Computed values

formula, space group, system, functional, remark, result, expt.
Ba2S3, No. 109, "(110) face, slab thickness = 8.6 Å", PET-MAD-S 1.6+D3(BJ) (machine-learned potential), -, specific surface energy 0.60 J/m², -
hexagonal tungsten disilicide, -, "(11-20) face, slab thickness = 9.9 Å", PET-MAD-S 1.6 (machine-learned potential), -, specific surface energy 2.12 J/m², -
ScCu2InO4, No. 164, -, DFT (PBE), -, E_f -1.75 eV/atom, -
InAlAsSb, No. 25, "neutral vacant Sb site, 32-atom host supercell, chemical potentials taken from the elemental phases", DFT (PBE), doubtful, E_f 2.19 eV, -
Sn2CGe, No. 160, "neutral vacant Ge site, 28 atoms/cell", DFT (PBEsol), -, mean radial shift ⟨Δr⟩ of the defect's first neighbours (negative if inward) -0.375 angstrom; largest host-atom relaxation distance 0.450 angstrom, -
Ag5Pb2O6, No. 162, "neutral H interstitial, 26-atom host supercell, chemical potentials taken from the elemental phases", DFT-LDA, doubtful: it includes the strain energy of another functional's geometry, E_f -0.99 eV, -
TiNbRu2, -, "(110)-oriented film, approximately 9 Å thick, with Pt on the outermost Ru sites", DFT (PBEsol), -, average nearest-neighbor distance 2.606 angstrom; vertical height h between the lowest and highest atoms 6.882 angstrom; substituent–host NN distance in the slab 2.559 angstrom, -
LiAgTa2Te6, No. 12, "neutral vacant Te site (next to 2 Ag, 3 Ta and 7 Te), 30-atom host supercell, chemical potentials taken from the elemental phases", DFT (PBEsol), -, E_f 1.65 eV, -
Sc2GaN3, No. 164, "(10-10) face, slab thickness = 8.2 Å", DFT (PBE), -, average nearest-neighbor distance 2.035 angstrom; geometric slab thickness excluding atomic radii 7.132 angstrom; minimum atomic pair distance r_min 1.913 angstrom, -
γ-MoNi3, -, "(100) face, slab thickness = 4.1 Å", DFT (PBE), -, WF 4.98 eV, -
SbAs3N4, -, 2D sheet, SCAN, doubtful: it includes the strain energy of another functional's geometry, ΔE_mix vs. isostructural 2D AsN and 2D SbN 8.678 meV per atom, -
MgZnO2, Cm, "(010) surface, 6.6 Å film", DFT-LDA, -, computed lowest direct band-gap energy E_dir 2.273 eV, "MgZnO2 (alloy, P63mc): band gap = 4.5 eV (film)"
SnS (tin(II) sulfide), No. 62, "(010) face, slab thickness = 6.0 Å", DFT-LDA, -, EA 4.47 eV, "SnS (Pnma): electron affinity = 3.65 eV (single crystal, 300 K, XPS and IPES)"
CaFCl, No. 156, -, PBE+D3(BJ), -, computed lowest direct band-gap energy E_dir 4.985 eV, -
HfPtS4, No. 10, "2D sheet, 3L", PET-MAD-S 1.6+D3(BJ) (machine-learned potential), -, cleavage energy E_cl 0.39 J/m², -
Pb3Hf2TiO9, No. 156, -, DFT (PBEsol), doubtful, length of lattice vector c 7.104 angstrom, -
GeSb2Se2Te2, No. 166, "(0001) face, slab thickness = 13.0 Å", DFT (PBE), -, EA 3.59 eV, -
Na2Au3, No. 71, -, DFT-LDA, -, DOS within ~0.2 eV of E_F 0.235 states/eV per atom, -
3R-MoSSe, No. 160, -, HSE06@PBE, -, computed band gap 1.09 eV, "MoSSe (Janus 1H monolayer, P3m1): optical gap = 1.75 eV (monolayer, 77 K, photoluminescence)"
CsKBr2, R-3m, "neutral Cs-on-K antisite, 28-atom cell", DFT (PBE), -, mean radial shift ⟨Δr⟩ of the defect's first neighbours (negative if inward) 0.167 angstrom; largest host-atom relaxation distance 0.175 angstrom, -
HfNbSe4, P2/m, -, PBE+D3(BJ), -, mean atomic volume 22.1 Å3/atom, -
IrPdGe2, Pmc21, "(010) surface, 18.6 Å film", DFT (PBEsol), -, specific surface energy 1.69 J/m², -
GaBAsSb, No. 160, "(11-20) face, slab thickness = 5.8 Å", DFT (PBEsol), -, specific surface energy 0.87 J/m², -
In2AlGaO6, No. 8, -, DFT (PBEsol), -, mean atomic volume 12.1 Å3/atom, -